First-principles data

Q: What does SevenNet-0 (machine-learned potential) give for Na6SbBi in P-6m2?
A: The polycrystalline shear modulus in the Voigt-Reuss-Hill approximation is 6.10 GPa, the E_VRH is 16.34 GPa, the C11 is 25.73 GPa, the C12 is 16.04 GPa, the C13 is 9.32 GPa and the C33 is 31.52 GPa.

Q: What does rev-vdW-DF2 give for WMoS₂Se₂ in P3m1, no. 156?
A: The polycrystalline shear modulus in the Voigt-Reuss-Hill approximation is 39.72 GPa, the E_VRH is 95.96 GPa, the C11 is 208.2 GPa, the C12 is 46.50 GPa and the C13 is 11.45 GPa.

Task: estimate the PBE result for Cu in Fm3̄m, no. 225 (remark: doubtful).
Answer: polycrystalline shear modulus in the Voigt-Reuss-Hill approximation 52.60 GPa, E_VRH 140.8 GPa, C11 182.0 GPa, C12 127.5 GPa, C44 81.59 GPa and Poisson's ratio from the Hill-averaged bulk and shear moduli 0.339
Measurements on Cu (Fm-3m) find a shear modulus of 44 GPa (approximate value), a Young's modulus of 117 GPa (fcc), a C11 of 168.4 GPa (fcc), a C12 of 124.9 GPa (single crystal, extrapolated to 0 K), a C44 of 75.4 GPa (at room temperature, by averaging published measurements, on single crystals) and a Poisson's ratio of 0.33 (fcc, polycrystal).

Task: estimate the SevenNet-l3i5 (machine-learned potential) result for Zn₅SSe₂Te₂ in R3m, no. 160.
Answer: polycrystalline shear modulus in the Voigt-Reuss-Hill approximation 19.00 GPa, E_VRH 50.83 GPa, C11 81.92 GPa, C12 40.28 GPa, C13 33.28 GPa and C33 93.22 GPa

Task: estimate the r2SCAN result for rock-salt InN in Fm3̄m, no. 225.
Answer: polycrystalline shear modulus in the Voigt-Reuss-Hill approximation 106.9 GPa, E_VRH 269.1 GPa, C11 289.9 GPa, C12 133.6 GPa and C44 131.9 GPa

Task: estimate the PET-MAD-S 1.6 (machine-learned potential) result for PbAlS₂F in P4/mmm, no. 123.
Answer: polycrystalline shear modulus in the Voigt-Reuss-Hill approximation 63.19 GPa, E_VRH 154.4 GPa, C11 171.3 GPa, C12 66.26 GPa, C13 41.31 GPa and C33 192.8 GPa

Task: estimate the Stillinger-Weber (force field) result for ordered Hg₀.₅Zn₀.₅Se in P3m1, no. 156.
Answer: polycrystalline shear modulus in the Voigt-Reuss-Hill approximation 22.49 GPa, E_VRH 59.85 GPa, C11 100.4 GPa, C12 47.18 GPa, C13 38.57 GPa and C33 84.39 GPa

Task: estimate the PET-OMAD-S (machine-learned potential) result for Ru₂Ir₂Cu₃Al₇ in P4mm, no. 99.
Answer: polycrystalline shear modulus in the Voigt-Reuss-Hill approximation 82.08 GPa, E_VRH 211.8 GPa, C11 251.9 GPa, C12 132.0 GPa, C13 127.5 GPa and C33 236.4 GPa

Task: estimate the PBE+D3(BJ) result for SnS₂ in I4̄2d, no. 122.
Answer: polycrystalline shear modulus in the Voigt-Reuss-Hill approximation 12.02 GPa, E_VRH 29.98 GPa, energy relative to the Fd3̄m phase 109.0 meV per atom, Poisson's ratio from the Hill-averaged bulk and shear moduli 0.247 and longitudinal wave speed c_L in a polycrystal 3.059 km/s

Q: What does PBE give for ordered Sn₀.₅Si₀.₅O₂ in F4̄3m, no. 216 (constrained to the TiSiO₄ lattice)?
A: The polycrystalline shear modulus in the Voigt-Reuss-Hill approximation is 11.45 GPa, the E_VRH is 33.41 GPa, the C11 is 140.9 GPa, the C12 is 134.7 GPa and the C44 is 25.16 GPa.

Task: estimate the PET-MAD-S 1.6 (machine-learned potential) result for Ga₃P₂As in Imm2, no. 44.
Answer: polycrystalline shear modulus in the Voigt-Reuss-Hill approximation 45.97 GPa, E_VRH 113.7 GPa, Poisson's ratio from the Hill-averaged bulk and shear moduli 0.237, Vickers hardness H_V from an empirical formula 6.941 GPa, longitudinal wave speed c_L in a polycrystal 5.413 km/s and v_t (polycrystal) 3.179 km/s

Task: estimate the Stillinger-Weber (force field) result for CdSe in F-43m (on the lattice of CdS).
Answer: polycrystalline shear modulus in the Voigt-Reuss-Hill approximation 34.78 GPa, E_VRH 89.85 GPa, C11 110.0 GPa, C12 52.91 GPa and C44 39.69 GPa
When CdSe (F-43m) is measured, the Young's modulus is 53 GPa (film, on GaSb (211)B substrate, nanoindentation). When unstrained CdSe (P63mc) is measured, the shear modulus is 15.3 GPa.

Task: estimate the r2SCAN result for BCT-ZnO.
Answer: polycrystalline shear modulus in the Voigt-Reuss-Hill approximation 34.35 GPa, E_VRH 95.15 GPa, C11 156.9 GPa, C12 109.9 GPa and C13 127.0 GPa
Experiment gives ZnO (P63mc) a shear modulus of 45.6 GPa (polycrystal, 298 K). Experiment gives ZnO (wurtzite, P63mc) a Young's modulus of 124 GPa.

Q: What does PET-MAD-S 1.6 (machine-learned potential) give for ZrTi3Ge4Si4 in C2?
A: The polycrystalline shear modulus in the Voigt-Reuss-Hill approximation is 83.13 GPa, the E_VRH is 200.9 GPa, the Poisson's ratio from the Hill-averaged bulk and shear moduli is 0.208, the longitudinal wave speed c_L in a polycrystal is 6.306 km/s, the v_t (polycrystal) is 3.828 km/s and the Debye temperature (elastic) is 504.5 K.

Task: estimate the PET-OMat-S (machine-learned potential) result for In₂Ga₃As₃P₂ in R3m, no. 160.
Answer: polycrystalline shear modulus in the Voigt-Reuss-Hill approximation 34.48 GPa, E_VRH 86.50 GPa, C11 110.1 GPa, C12 36.19 GPa, C13 28.30 GPa and C33 122.2 GPa

Task: estimate the PET-OMat-S (machine-learned potential) result for CoNiRu in Imm2.
Answer: polycrystalline shear modulus in the Voigt-Reuss-Hill approximation 119.7 GPa, E_VRH 300.3 GPa, Poisson's ratio from the Hill-averaged bulk and shear moduli 0.254, longitudinal wave speed c_L in a polycrystal 5.904 km/s, v_t (polycrystal) 3.389 km/s and Debye temperature (elastic) 494.9 K